First-principles data

| Crystal | Space group | System | Theory | Remark | Result | experiment |
|---|---|---|---|---|---|---|
| Hf2ZrS2Se4 | P3m1 | Mo substituting for Zr, 1 in 4 | r²SCAN+rVV10 | - | a-axis length 3.690 Å; lattice constant c 18.28 Å; mean dopant–neighbour distance over the 6 closest atoms 2.536 Å; atomic volume change ΔΩ/Ω0 -1.925 % | - |
| ZrTi2H4 | Fd-3m | Hf substituting for Ti, 1 in 16 | r²SCAN | - | a-axis length 8.154 Å; mean dopant–neighbour distance over the 6 closest atoms 2.007 Å; atomic volume change ΔΩ/Ω0 1.062 % | - |
| kesterite Cu2ZnSnSe4 | - | Au on the Cu site (site 1 of 2), 1 of 10 replaced | r²SCAN | - | a-axis length 5.720 Å; lattice constant c 11.43 Å; mean dopant–neighbour distance over the 4 closest atoms 2.587 Å; atomic volume change ΔΩ/Ω0 1.192 % | - |
| TiTa3W2N6 | P3m1, no. 156 | - | r²SCAN | - | a-axis length 2.913 Å; lattice constant c 17.02 Å | - |
| PtNi7Ge8 | Cm, no. 8 | - | r²SCAN | - | a-axis length 10.74 Å; b lattice parameter 6.960 Å; lattice constant c 5.871 Å | - |
| Ti3TaPt2Al6 | Imm2, no. 44 | - | r²SCAN | - | a-axis length 3.915 Å; b lattice parameter 3.956 Å; lattice constant c 24.18 Å | - |
| NaBiHf2O6 | R3, no. 146 | - | HSE06 | - | a-axis length 5.704 Å; lattice constant c 14.35 Å | - |
| Y2AuZn | P4/mmm, no. 123 | Ag on the Au site, 1 of 8 replaced | r²SCAN | - | a-axis length 3.595 Å; lattice constant c 7.059 Å; mean dopant–neighbour distance over the 8 closest atoms 3.127 Å; atomic volume change ΔΩ/Ω0 0.189 % | - |
| NbRh2Pd | P4/mmm, no. 123 | Zn on the Pd site, 1 of 8 replaced | r²SCAN | - | a-axis length 3.952 Å; lattice constant c 3.767 Å; mean dopant–neighbour distance over the 12 closest atoms 2.744 Å; atomic volume change ΔΩ/Ω0 -0.182 % | - |
| ordered InTe0.375Se0.5S0.125 | Pm, no. 6 | Bi on the Te site (site 1 of 3), 1 of 6 replaced | r²SCAN+D3(BJ) | - | a-axis length 7.175 Å; b lattice parameter 4.075 Å; lattice constant c 17.32 Å; atomic volume change ΔΩ/Ω0 -0.254 % | - |
| Ni3Au2Zn3 | P-4m2, no. 115 | - | r²SCAN | - | a-axis length 3.753 Å; lattice constant c 7.529 Å | - |
| LaCo2AsN | Cmcm, no. 63 | - | r²SCAN | - | a-axis length 3.807 Å; b lattice parameter 11.11 Å; lattice constant c 6.903 Å; volumetric mass density 7.860 g/cm³; average nearest-neighbor distance ⟨dNN⟩ 2.136 Å; closest atom–atom distance 1.877 Å | a = 3.76, b = 11.167, c = 7.019 Å (300 K, powder X-ray diffraction, on the paper's own axes) |
| LiAg3Cl4 | I-42m, no. 121 | - | GGA-PBEsol | - | a-axis length 5.782 Å; lattice constant c 11.49 Å | - |
| Cd3Hg3S5Te | Cm, no. 8 | - | r²SCAN | - | a-axis length 7.357 Å; b lattice parameter 12.76 Å; lattice constant c 6.945 Å | - |
| Rh3GeBi2 | Cm, no. 8 | Cd on the Bi site, 1 of 12 replaced | r²SCAN | - | a-axis length 6.752 Å; b lattice parameter 11.67 Å; lattice constant c 5.743 Å; mean dopant–neighbour distance over the 5 closest atoms 2.800 Å; atomic volume change ΔΩ/Ω0 -0.710 % | - |
| Sr2Ir2GaSi | P4mm, no. 99 | - | r²SCAN | - | a-axis length 4.249 Å; lattice constant c 7.741 Å; volumetric mass density 7.813 g/cm³; average nearest-neighbor distance ⟨dNN⟩ 2.687 Å; avg. distance from Si to its 4 NNs 2.397 Å | - |
| BaH2O7Cl2 | C2/c, no. 15 | - | HSE06 | - | a-axis length 12.71 Å; b lattice parameter 8.004 Å; lattice constant c 8.943 Å; cell angle beta (conventional cell) 131.8 deg | b = 7.832 Å (single crystal, cell given with a single-crystal neutron refinement, on the paper's own axes) |
| Ta3NiS6 | P6322 | - | r²SCAN | - | a-axis length 5.770 Å; lattice constant c 12.01 Å | a = 5.737, c = 11.942 Å (ordered 2s-NbS2 superstructure, X-ray powder diffraction) |
| Ca2YGa6 | - | (10-10) film, about 13 Å thick ({11-20} on the underlying hexagonal axes) | GGA-PBEsol | - | a-axis length 3.802 Å; b lattice parameter 7.530 Å; average nearest-neighbor distance ⟨dNN⟩ 2.732 Å; vertical distance between the top and bottom atoms 11.21 Å | - |
| RhCo8 | I4/mmm, no. 139 | - | GGA-PBEsol | - | a-axis length 7.464 Å; lattice constant c 3.507 Å | - |
| Y2MnIr4Si3 | P-4m2, no. 115 | Zr on the Y site, 1 of 8 replaced | r²SCAN | not the ground state | a-axis length 4.050 Å; lattice constant c 10.19 Å; mean dopant–neighbour distance over the 16 closest atoms 3.149 Å; atomic volume change ΔΩ/Ω0 -0.696 % | - |
| Ga7AlTe2Se6 | P3m1 | As substituting for Se (site 5 of 6), 1 in 18 | r²SCAN+D3(BJ) | - | a-axis length 3.846 Å; lattice constant c 32.16 Å; mean dopant–neighbour distance over the 3 closest atoms 2.412 Å; atomic volume change ΔΩ/Ω0 -0.904 % | - |
| Mg2RhSn | P6_3/mmc, no. 194 | Ni on the Rh site, 1 of 8 replaced | r²SCAN | - | a-axis length 4.515 Å; lattice constant c 8.638 Å; mean dopant–neighbour distance over the 11 closest atoms 2.857 Å; atomic volume change ΔΩ/Ω0 -0.693 % | - |
| Ga3Al4P7 | Imm2, no. 44 | In on the Al site (site 1 of 2), 1 of 8 replaced | r²SCAN | - | a-axis length 3.888 Å; b lattice parameter 27.22 Å; lattice constant c 5.490 Å; mean dopant–neighbour distance over the 4 closest atoms 2.522 Å; atomic volume change ΔΩ/Ω0 1.577 % | - |